Q: What does r2SCAN meta-GGA give for HfO2 (P42/nmc) (+4.5% shear strain between [001] and [110])?
A: The strain energy per atom is 1.532 meV/atom and the shearing stress (τ) is 1.007 GPa.

Task: estimate the HSE06 hybrid DFT result for Ru$_{2}$Mn (P$\bar{3}$m1) (on the lattice of Fe2Mn).
Answer: electronic density of states near the Fermi level (within about 0.2 eV) 0.586 states/eV per atom, spin polarization near E$_{F}$ -26.47 % and largest atomic spin magnetic moment 3.168 μ_B

Q: What does r2SCAN+rVV10 give for CuSiS2Se (C2/m) (+2.4% biaxial strain in the (001) plane)?
A: The electronic density of states near the Fermi level (within about 0.2 eV) is 0.627 states/eV per atom.

Task: estimate the PET-OMat-S (machine-learned potential) result for 15R-ZnS.
Answer: E − E(P3m1) 1.08 meV/atom

Task: estimate the r2SCAN meta-GGA result for YTiGe (I4/mmm).
Answer: ρ 5.472 g cm⁻³, mean nearest-neighbour distance 2.841 Å, unit-cell edge length a 4.060 Å, unit cell dimension c 15.42 Å and Ti-site bond length averaged over the 8 nearest neighbours 2.821 Å
Experimentally, it has a = 4.049, c = 15.258 Å (diffraction).

Q: What does r2SCAN meta-GGA give for CoCu$_{4}$Al$_{7}$ (Cmm2)?
A: The cell volume per atom is 13.8 A^3/atom.

Task: estimate the r2SCAN meta-GGA result for tetragonal AgGaS$_{2}$.
Answer: Debye temperature from elastic constants 243.7 K
When it is measured, the Debye temperature is 255 K (T → 0 K).

Q: What does DFT (PBEsol) give for weberite-type La$_{3}$NbO$_{7}$ (Pnma) (-1.2% biaxial strain in the (100) plane)?
A: The hole eff. mass (directional harmonic avg.) is 2.284 mₑ, the strain energy per atom is 2.564 meV/atom and the average in-plane stress (tensile positive) is -2.319 GPa.

Task: estimate the HSE06 hybrid DFT result for ZrTa$_{2}$Fe$_{3}$ (P4/mmm) (spins alternating (100) planes).
Answer: net magnetic moment μ 0.01 μB/atom

Q: What does MS-PBEl give for NbW$_{2}$Ge$_{2}$Si$_{4}$ (Fmm2) (-2.25% uniaxial strain along [010], other dimensions held)?
A: The electronic density of states near the Fermi level (within about 0.2 eV) is 0.277 states/eV per atom.

Task: estimate the MACE-MPA-0 (machine-learned potential) result for LiGeBiTe$_{3}$ (P3m1).
Answer: wavenumber of the lowest-lying optical phonon at the Brillouin zone centre (negative if imaginary) 46.45 cm^-1

Task: estimate the MACE-MPA-0 (machine-learned potential) result for Ti3Nb2Mo2 (C2/m) (remark: without LO-TO splitting).
Answer: ω$_{max}$(Γ) 238 cm^-1

Q: What does WC give for CoRu$_{2}$Pd (P4/mmm)?
A: The element-resolved orbital moment for the most magnetic element is 0.038 μ_B.

Task: estimate the r2SCAN meta-GGA result for CsLaTe2 (P63/mmc) (on the lattice of CsEuTe2).
Answer: calculated E$_{g}$^dir 2.391 eV

Task: estimate the rVV10 result for C$_{3}$Cl$_{3}$N$_{3}$ (C2/c).
Answer: electron effective mass 2.14 mₑ

Task: estimate the r2SCAN meta-GGA result for BaV$_{3}$O$_{8}$ (P2$_{1}$/m).
Answer: largest atomic spin magnetic moment 0.908 μ_B